{"formula": "Zn3Cd2SeTe4", "sg": "R3m, No. 160", "xc": "r2SCAN", "cell volume per atom [A^3/atom]": 29.9}
{"formula": "MnSeO4", "sg": "Cmcm, No. 63", "case": "magnetic ordering: ferromagnetic", "xc": "MS2", "remark": "doubtful: it includes the strain energy of another functional's geometry", "ΔEf [eV per atom]": -1.11}
{"formula": "GaAuBa2Br8", "sg": "P4mm, No. 99", "xc": "PBE+D3(BJ)", "calculated VBM–CBM gap [eV]": 0.00}
{"formula": "WTi4C5", "sg": "R-3m", "case": "-0.75% biaxial strain in the (0001) plane", "xc": "PBEsol", "cell volume per atom [A^3/atom]": 9.9}
{"formula": "Ga7V13Ti6", "sg": "R-3m, No. 166", "xc": "PBE", "ΔEf [eV per atom]": -0.09}
{"formula": "VMo2WTe8", "sg": "Pm, No. 6", "case": "(001) biaxial strain, ε = +1%", "xc": "PBE+D3(BJ)", "cell volume per atom [A^3/atom]": 24.2}
{"formula": "AgAu3Pd4", "sg": "C2/m, No. 12", "case": "(100) biaxial strain, ε = +1.5%", "xc": "PBE", "cell volume per atom [A^3/atom]": 16.7}
{"formula": "half-Heusler BiPdY", "xc": "PBEsol", "crystal density [g/cm3]": 9.215, "avg. NN distance rNN [angstrom]": 2.871, "lattice constant a [angstrom]": 6.630, "⟨d⟩ from the Pd site to its 8 NNs [angstrom]": 2.871, "expt.": "a = 6.63 Å (half-Heusler (MgAgAs type), single crystal, X-ray diffraction)"}
{"formula": "rhombohedral BN", "xc": "rVV10", "elastic tensor component C33 [GPa]": 40.17, "elastic tensor component C44 [GPa]": 5.02}
{"formula": "CrCsP2Se7", "sg": "C2, No. 5", "case": "at 1.5 GPa", "xc": "PBE", "lattice constant a [angstrom]": 9.129, "b [angstrom]": 10.03, "unit cell dimension c [angstrom]": 6.886, "crystal density [g/cm3]": 4.256, "avg. NN distance rNN [angstrom]": 2.365, "shortest center-to-vertex distance in the P coordination polyhedron [angstrom]": 2.196}
{"formula": "Sn3Mg4SiN8", "sg": "P3m1, No. 156", "xc": "PBE", "cell volume per atom [A^3/atom]": 13.5}
{"formula": "Ga3AlB2N6", "sg": "Cm", "xc": "rev-vdW-DF2", "me* [mₑ]": 0.36}
{"formula": "Zn3SSeTe", "sg": "Cm, No. 8", "case": "-1.6% strain applied along the [010] axis", "xc": "PBE", "strain energy Es [meV/atom]": 1.643, "uniaxial stress (tension positive) [GPa]": -1.230}
{"formula": "Zn2RbBO3Br2", "sg": "R32, No. 155", "xc": "SevenNet-0 (machine-learned potential)", "cell volume per atom [A^3/atom]": 24.6}
{"formula": "Ta2GeSi3", "sg": "Amm2, No. 38", "xc": "PW91", "remark": "doubtful: it includes the strain energy of another functional's geometry", "ΔEf [eV per atom]": -0.28}
{"formula": "cubic LaAlO3", "sg": "Pm-3m", "case": "+2% biaxial strain in the (111) plane", "xc": "PBE", "calculated minimum direct band gap [eV]": 3.431, "expt.": "unstrained LaAlO3 (R-3c): band gap 5.6 eV (single crystal, optical measurement)"}
{"formula": "AlAuRu3B7", "sg": "Pm, No. 6", "case": "(001) biaxial strain, ε = -2%", "xc": "WC", "calculated VBM–CBM gap [eV]": 0.00}
{"formula": "Pd", "xc": "r2SCAN", "electronic DOS in a window of about ±0.2 eV centered on the Fermi energy [states/eV per atom]": 2.058, "average Fermi velocity [10⁵ m/s]": 2.915, "Hill-averaged shear modulus GH [GPa]": 39.88, "VRH Young's modulus [GPa]": 111.7, "elastic tensor component C11 [GPa]": 214.6, "elastic tensor component C12 [GPa]": 171.5, "expt.": "shear modulus 44.1 GPa (polycrystal, 293 K), Young's modulus 121 GPa (isotropic mean value), C11 227.1 GPa (single crystal, 300 K), C12 176.04 GPa (fcc, single crystal, 300 K, adiabatic)"}
{"formula": "wurtzite SiC", "case": "under a pressure of 12 GPa, initially wurtzite-type", "xc": "Vashishta (force field)", "cell volume per atom [A^3/atom]": 9.7, "expt.": "SiC (P63mc) at ambient pressure: volume 10.34 Å³/atom (diffraction)"}
{"formula": "TiO2", "sg": "Fm-3m, No. 225", "case": "using the ZrO2 cell parameters", "xc": "PBEsol", "calculated VBM–CBM gap [eV]": 0.96, "expt.": "unstrained TiO2 (phase not stated): band gap 3.1 eV (298 K)"}
{"formula": "HfCl4", "sg": "P2/c, No. 13", "xc": "HSEsol", "calculated VBM–CBM gap [eV]": 5.12}
{"formula": "GaInSe2", "sg": "P-3m1, No. 164", "xc": "HSE06@PBE", "calculated VBM–CBM gap [eV]": 1.07}
{"formula": "CuFeSi2", "sg": "Pmn2_1, No. 31", "xc": "PET-OMat-S (machine-learned potential)", "remark": "doubtful: it relaxed to a cell whose proportions differ from the given one's by over 8%", "Hill-averaged shear modulus GH [GPa]": 64.14, "VRH Young's modulus [GPa]": 167.7}
{"formula": "GeSi3", "sg": "R3m", "case": "-3% biaxial strain in the (0001) plane", "xc": "Tersoff (force field)", "cell volume per atom [A^3/atom]": 19.7}
{"formula": "GdNaRb2Cl6", "sg": "Fm-3m, No. 225", "xc": "PBE+U", "lattice constant a [angstrom]": 10.85}
{"formula": "Al8As7Sb", "sg": "Pm, No. 6", "case": "(001) biaxial strain, ε = -1%", "xc": "PBEsol", "remark": "without LO-TO splitting", "highest-frequency Γ mode without LO–TO splitting [cm-1]": 376}
{"formula": "wurtzite SiGe", "xc": "GW (G0W0@PBE)", "calculated minimum direct band gap [eV]": 1.053}
{"formula": "RuCoSi4", "sg": "R-3m", "xc": "LAK", "remark": "doubtful: it includes the strain energy of another functional's geometry", "ΔEf [eV per atom]": -0.17}
{"formula": "NiPtSi3", "sg": "P3m1, No. 156", "xc": "PET-OMat-S (machine-learned potential)", "cell volume per atom [A^3/atom]": 14.7}
{"formula": "GeSn2", "sg": "P-3m1", "case": "at 4.5 GPa", "xc": "r2SCAN", "cell volume per atom [A^3/atom]": 28.8}
{"formula": "Mg4SSeTe2", "sg": "P3m1, No. 156", "xc": "revPBE", "cell volume per atom [A^3/atom]": 30.1}
{"formula": "TiTaVSi6", "sg": "P2", "case": "-2% biaxial strain in the (001) plane", "xc": "MACE-MPA-0 (machine-learned potential)", "strain energy Es [meV/atom]": 17.72, "mean in-plane normal stress in the tension-positive convention [GPa]": -10.64}